Formula & Space group & Case & Method & Remark & Result & measured \\
\hline
rhombohedral GeSb2Se4 & R3m, rhombohedral & 2D sheet, thickness of 2 layers & DFT-LDA & - & cleaving energy 0.4 J/m² & - \\
TaWSi4 & - & (010)-oriented film, t_film ≈ 8 Å, surface ∥ parent {001}_tet, Al replacing the outermost Si & DFT-LDA & - & calculated electronic band gap 0.0 eV & - \\
cubic Pt3Hg & Pm-3m, cubic & (111) surface plane, film thickness 9.3 Å & r²SCAN+rVV10 & - & E_vac − E_F 5.2 eV & - \\
tetragonal GeSi5 & I-4m2, tetragonal & (100) surface plane, H-capped slab of thickness 5.8 Å & HSE06@PBE & - & conduction band minimum below the vacuum level 3.0 eV & - \\
chalcopyrite zinc germanium phosphide & - & (110) surface plane, film thickness 3.9 Å & PET-OMat-S (machine-learned potential) & - & surface energy per unit area 0.6 J/m² & - \\
MgCd4ZnS6 & P3m1 & Ag substituting for Cd (site 3 of 4), 1 in 16 & DFT (PBEsol) & doubtful: the moment doesn't fit the electron count, so bands are partly filled on this k-mesh & calculated largest energy gap near the Fermi level 1.183 eV; calculated electronic gap between occupied and empty levels 0.000 eV & - \\
tetragonal ordered AlP0.6Sb0.4 & I-4m2, tetragonal & (100) surface plane, film thickness 6.1 Å & DFT (PBE) & doubtful: it includes the strain energy of another functional's geometry & surface energy per unit area 0.7 J/m² & - \\
rhombohedral NiFe & R-3m, rhombohedral & - & PET-OMat-S (machine-learned potential) & - & mean atomic volume 11 A^3/atom & NiFe (P4/mmm): volume = 11.49 Å³/atom (diffraction) \\
rhombohedral GaAsP2Se6 & R3, rhombohedral & 2D sheet, thickness of 4 layers & rVV10 & doubtful & E_vac − E_VBM 5.1 eV & - \\
hexagonal KSrCO3F & P-6m2, hexagonal & - & r²SCAN+D3(BJ)-ATM & - & calculated electronic band gap 4.7 eV & optical gap = 6.36 eV (single crystal, UV transmission cut-off wavelength) \\
hcp rhenium & P63/mmc, hexagonal & (11-20) surface plane, film thickness 11.0 Å & DFT (PBEsol) & - & E_vac − E_F 4.6 eV & work function = 5.08 eV (single crystal, (11-20) face, clean surface, field emission) \\
orthorhombic Cu3TaSe2S2 & Cmm2, orthorhombic & - & HSE06 hybrid DFT & doubtful: it includes the strain energy of another functional's geometry & enthalpy of mixing ΔH_mix from the P-43m end members Cu3TaS4 and Cu3TaSe4 -2.700 meV/atom & - \\
In3AlP3Sb & R3m & neutral Al vacancy, 32-atom cell, from the pure elements & r2SCAN meta-GGA & doubtful & defect formation enthalpy ΔH_f 3.7 eV & - \\
monoclinic ordered Si1.5Ge1.5N4 & Pm, monoclinic & - & PET-OMat-S+D3(BJ) (machine-learned potential) & - & mean atomic volume 11 A^3/atom & - \\
CaAl2Si2 & - & (11-20) film, about 8 Å thick, with Y for the outermost Ca & SCAN & - & DOS within ~0.2 eV of E_F 0.473 states/eV per atom & - \\
rhombohedral TiGa3O6 & R3, rhombohedral & - & MACE-MPA-0 (machine-learned potential) & - & formation energy from the elements -2.2 eV per atom & - \\
CdCl2-type CoCl2 & R-3m & sheet, 5 layers & HSE03 & - & maximum atom-resolved spin moment 2.686 μB & - \\
WCo3 & Pm-3m & - & DFT (PBE) & - & DOS within ~0.4 eV of E_F 0.791 states/eV per atom; electron spin polarization in an energy window around E_F -11.39 %; maximum atom-resolved spin moment 0.315 μB & - \\
cubic ordered Al0.75In0.25N & Pm-3m, cubic & neutral Al vacancy, 32-atom supercell, elemental reference states & revPBE+D3(BJ) & doubtful: it includes the strain energy of another functional's geometry & defect formation enthalpy ΔH_f 5.5 eV & - \\
Ga2AlN3 & Cm & - & DFT (PBE) & - & mean atomic volume 11 A^3/atom & - \\
ordered GaTe0.5Se0.25S0.25 & - & 2D sheet & DFT (PBEsol) & - & unit cell dimension a 3.872 Å; lattice parameter b 6.657 Å; thickness excluding van der Waals radii 5.181 Å & - \\
rutile vanadium dioxide & P42/mnm, tetragonal & N-for-O substitution, substitution level 1/16 & DFT (PBE) & doubtful: it includes the strain energy of another functional's geometry & substitutional energy 3.0 eV & - \\
rhombohedral SrAg2Ga & R-3m, rhombohedral & Ca-for-Sr substitution, 12.5% Ca doping & DFT (PBEsol) & - & DOS within ~0.4 eV of E_F 0.470 states/eV per atom & - \\
brookite titanium dioxide & - & (010) surface plane, film thickness 9.2 Å & DFT (PBEsol) & - & E_vac − E_VBM 7.9 eV & TiO2 (anatase, I41/amd): ionisation energy = 7.3 eV (valence band maximum relative to vacuum) \\